{"formula": "Ni2ZrO5", "sg": "Cmcm", "xc": "r2SCAN+U", "E_f [eV/atom]": -1.9}
{"formula": "B2Nb7", "sg": "#26", "xc": "r²SCAN", "E_f [eV/atom]": -0.4}
{"formula": "AlBa2MnN3", "sg": "#2", "xc": "r²SCAN", "E_f [eV/atom]": -0.9}
{"formula": "Ni4Pd4Cu", "sg": "I4/mmm", "xc": "r²SCAN", "E_f [eV/atom]": 0.0}
{"formula": "Fe4O12PbV2", "sg": "#160", "xc": "r2SCAN+U", "E_f [eV/atom]": -1.9}
{"formula": "CoRhTe6Zr", "sg": "#6", "xc": "r2SCAN+rVV10", "E_f [eV/atom]": -0.5}
{"formula": "Al27Fe7N34", "sg": "#21", "xc": "r²SCAN", "E_f [eV/atom]": -1.3}
{"formula": "FMn2N", "sg": "#63", "xc": "r²SCAN", "E_f [eV/atom]": -1.4}
{"formula": "Cu2IrMoRe2S8", "sg": "I-42m", "xc": "r²SCAN", "E_f [eV/atom]": -0.6}
{"formula": "GaIrO6W", "sg": "#102", "xc": "r2SCANh", "E_f [eV/atom]": -1.8}
{"formula": "Ca2FeMgO12Si4", "sg": "#5", "xc": "r2SCAN+U", "E_f [eV/atom]": -3.1}
{"formula": "Mg2TiVN4", "sg": "R-3m", "xc": "r²SCAN", "E_f [eV/atom]": -1.4}
{"formula": "Be2AlCN", "sg": "P3m1", "xc": "r²SCAN", "E_f [eV/atom]": -0.6}
{"formula": "orthorhombic calcium manganese oxide", "xc": "SCAN", "E_f [eV/atom]": -2.7, "experiment": "formation enthalpy -1238 kJ/mol, or -2.566 eV/atom (powder)"}
{"formula": "Co3Sc2Si5", "sg": "#15", "xc": "r²SCAN", "E_f [eV/atom]": -0.7}
{"formula": "ordered In0.6Al0.4N", "sg": "#33", "xc": "r²SCAN", "E_f [eV/atom]": -0.1}